Chevrel-phase NpMo6Se8 by MACE-MPA-0 (machine-learned potential) → atomic volume 21 Å³ per atom
Ni6AgAuZn4 [No. 139] by hybrid DFT (HSE06) → calculated band gap 0.0 eV
Cd2Be3O5 [No. 119] by revTPSS (remark: doubtful: it includes the strain energy of another functional's geometry) → enthalpy of formation -1.8 eV per atom
ordered GeMgS0.5Te1.5 [No. 123] by hybrid DFT (HSE06) → calculated minimum direct energy gap 0.238 eV
ZrTa6C7 [No. 12] by PET-MAD-S 1.6 (machine-learned potential) → enthalpy of formation -0.8 eV per atom
TaTiPtSe6 [No. 8] by r2SCAN+rVV10 → atomic volume 23 Å³ per atom
RbIF6 [No. 166] by PET-MAD-S 1.6 (machine-learned potential) → atomic volume 18 Å³ per atom
YInCO [No. 166] by DFT (PBEsol) → lowest Γ-point phonon frequency excluding acoustic modes (imaginary reported as negative) 64.74 cm^-1
LaIrSbO6 [No. 149], (0001) plane strained biaxially by -4.5% by HSE12s → net spin moment 0.1 μ_B/atom
AlNi2Cu5 [C2/m], at 5 GPa by DFT (r2SCAN) → maximum first-shell Al–neighbour separation r_max 2.542 angstrom, ΔV/V_0 -2.709 %
Y3PdIn5 [No. 189], uniaxially strained by +1.5% along [1-100] by AM05 → density of states within about 0.2 eV of the Fermi energy 0.339 states/eV per atom
ordered Ba0.5Ca0.5CdBi2 [No. 74] by PET-OMAD-S (machine-learned potential) → enthalpy of formation -0.5 eV per atom
C8H6Se2 [No. 14], under 4 GPa pressure by DFT-LDA → reciprocal of the direction-averaged inverse hole effective mass 1.337 m_e
ordered TiIn0.5Al0.5 [No. 123] by hybrid DFT (HSE06) → calculated band gap 0.0 eV
YScGe2O7 [No. 5] by DFT (PBEsol) → incompressibility 131 GPa
TiAl3-type TaPd3 by hybrid DFT (HSE06) → atomic volume 15 Å³ per atom [experiment: volume = 15.01 Å³/atom (diffraction)]